compound	symmetry	system	lab value	theory	V/N [Å3/atom]
intermetallic ZrPt3	I4/mmm	-	ZrPt3 (Pm-3m): volume = 15.88 Å³/atom (diffraction)	DFT-PBEsol	16
lithium uranium oxide (Li4UO5)	I4/m	(001) biaxial strain, ε = +2.25%	-	rev-vdW-DF2	10
β-Mg2V2O7	-	-	volume = 12.13 Å³/atom (diffraction)	DFT-r2SCAN	12
BaLuP2O8	P-3m1	-	-	PET-OMat-S (machine-learned potential)	16
Ti2AlN	P63/mmc	-	-	DFT-PBEsol	13
intermetallic CuAuNiSn2	P3m1	-	-	MACE-MPA-0 (machine-learned potential)	18
Sc4Y3Te	Cmmm	-	-	PET-OMat-S (machine-learned potential)	30
Y3TiN	Pm-3m	-	-	DFT-r2SCAN	22